DFT results

Task: estimate the PET-OMat-S (machine-learned potential) result for ZrNiAuAl in P-3m1.
Answer: bulk modulus 138 GPa

Q: What does r2SCAN give for TaNbCrMoC2 in P3m1 (2 + 2 superlattice)?
A: The density is 9.831 g/cm³, the mean distance to the nearest neighbour is 2.098 Å, the lattice constant a is 3.057 Å, the lattice constant c is 18.61 Å, the mean distance from Mo to its 3 nearest neighbours is 2.114 Å and the mean distance from Cr to its 3 nearest neighbours is 2.010 Å.

Task: estimate the LDA result for Ag2AlGaO4 in R-3m (1 + 1 superlattice) (remark: doubtful: it includes the strain energy of another functional's geometry).
Answer: energy of formation -2.0 eV/atom

Q: What does PBEsol give for Ta4CoNi in Cmme (1 + 1 superlattice)?
A: The energy of formation is -0.3 eV/atom.

Q: What does r2SCAN give for NbMoB4 in P6/mmm (2/2 SL)?
A: The density is 7.150 g/cm³, the mean distance to the nearest neighbour is 1.988 Å, the lattice constant a is 3.072 Å, the lattice constant c is 13.19 Å, the mean distance from Mo to its 12 nearest neighbours is 2.411 Å and the mean distance from Nb to its 12 nearest neighbours is 2.432 Å.

Task: estimate the PBEsol result for ZrPdGa in P63/mmc.
Answer: density of states within about 0.4 eV of the Fermi level 0.537 states/eV per atom, shear modulus (Hill average) 55.47 GPa, Young's modulus (Hill average) 147.6 GPa, elastic constant C11 272.0 GPa, elastic constant C12 111.5 GPa and elastic constant C13 102.0 GPa

Task: estimate the LDA result for NbMo3 in P4/mmm.
Answer: density of states within about 0.4 eV of the Fermi level 0.554 states/eV per atom

As measured, SnS (Pnma) has a volume of 24.54 Å³/atom (diffraction).
Q: What does rev-vdW-DF2 give for SnS in P21/m?
A: The volume is 24 Å³/atom.

Task: estimate the r²SCAN+rVV10 result for Sn2Ge2SSe3 in Pm (4/4 SL).
Answer: volume 25 Å³/atom

Q: What does HSE06 give for CsRbC2N2 in Pc (2/2 SL)?
A: The onset of strong absorption (10 per μm) is 7.480 eV, the reflectance at 589 nm is 4.803 %, the refractive index at 589 nm is 1.561, the extinction coefficient at 589 nm is 0.000, the refractive index at 193 nm is 1.778 and the extinction coefficient at 193 nm is 0.000.

Q: What does r2SCAN give for AuCuAgS2 in Pmmn (2/2 SL)?
A: The energy of formation is -0.1 eV/atom.

Task: estimate the r2SCAN result for Ba2Ca2SeSTe2 in Pm (1 + 1 superlattice).
Answer: volume 34 Å³/atom

Task: estimate the PBEsol result for delafossite CuAlO2 in R-3m.
Answer: mean electron mass 0.69 m_e

Q: What does PBEsol give for Ba4PbP in P4/mmm?
A: The elastic Debye temperature is 130.9 K.

Q: What does PBEsol+DMFT give for HfTiInGa in P4mm?
A: The largest lasting moment of a d shell in the paramagnet is 0.310 μB, the largest instantaneous moment of a d shell is 1.659 μB and the mass enhancement of the quasiparticles is 1.205.

Q: What does rev-vdW-DF2 give for HfTiBr3Cl3 in P31m (3 + 3 superlattice) (remark: doubtful: differences from other cells or methods may come from unequal k-meshes, smearings or other settings)?
A: The net moment is 0.0 μB/atom.